formula	space group	case	measured	method	remark	calculated band gap [eV]
BAl₂As₃	P3m1, #156	-	-	HSE06@PBE	-	1.15
Ti3AlB	Pm-3m	on the lattice of Ti3AlC	-	PBE	-	0.00
Cu₃TaS₄	I4̄2m, #121	-	Cu3TaS4 (P-43m): band gap 2.83 eV (powder, optical spectroscopy)	PBEsol	-	0.56
Cu2O	Pn-3m	at 12 GPa	Cu2O (Pn-3m) at ambient pressure: band gap 2.1 eV (direct)	WC	-	0.72
Pd₂AuAgSn	P3m1, #156	on the lattice of Pd2AuInSn	-	PBEsol	-	0.00
NbP₂	P6/mmm, #191	-	-	PBEsol	-	0.00
beta-Li₃Sb	-	-0.8% biaxial strain in the (001) plane	unstrained Li3Sb (β, Fm-3m): band gap 1.25 eV	PBEsol	-	0.69
cubic CaF₂	-	-	band gap 12.1 eV	HSE06@PBE	-	9.51
rhombohedral AlF₃	-	-	band gap 11.0 eV (approximate value)	mBJ	-	11.30
CsO	P6₃/mmc, #194	-	-	PBEsol	doubtful	1.91
antifluorite Li₂Se	-	-	-	HSE06@PBE	-	3.79
Al₂PAs	P3m1, #156	-1.2% biaxial strain in the (11-20) plane	-	HSE06	-	2.15
B3 BeTe	-	+1.6% biaxial strain in the (001) plane, other dimensions held	unstrained BeTe (F-43m): band gap 2.8 eV	GW (G0W0 from PBE)	-	2.72
altaite (PbTe)	-	-	band gap 0.3 eV (298 K)	PBE	-	0.70
AlB2-type MgB₂	-	-0.5% uniaxial strain along [11-20]	unstrained MgB2 (P6/mmm): band gap 0 eV (a metal, no gap)	RPBE	-	0.00
gamma-CuBr	F-43m	at 0.5 GPa	CuBr (F-43m) at ambient pressure: band gap 3.0 eV	GFN1-xTB (tight binding)	-	2.19
NaNbS₂	P6₃/mmc, #194	-	-	rev-vdW-DF2	-	0.60
PbF2	Fm-3m	-	band gap 5.84 eV (298 K, reflectance)	HSEsol	-	5.64
cubic ScN	-	+2.4% uniaxial strain along [110]	unstrained ScN (Fm-3m): band gap 0.9 eV	PW91	-	0.00
Mo3Ni	Pm-3m	-	-	TPSS	-	0.00
B2 TiRu	-	at 4.5 GPa	TiRu (B2, Pm-3m) at ambient pressure: band gap 0 eV (a metal, no gap)	r2SCAN	-	0.00
SnO₂	I4̄2d, #122	-	SnO2 (P42/mnm): band gap 3.7 eV (n-type)	mBJ	-	4.49
Li2CuSb	P63/mmc	-	-	rSCAN	-	0.00
MgMoN₂	P6₃/mmc, #194	at 4 GPa	-	HSE06@PBE	-	1.38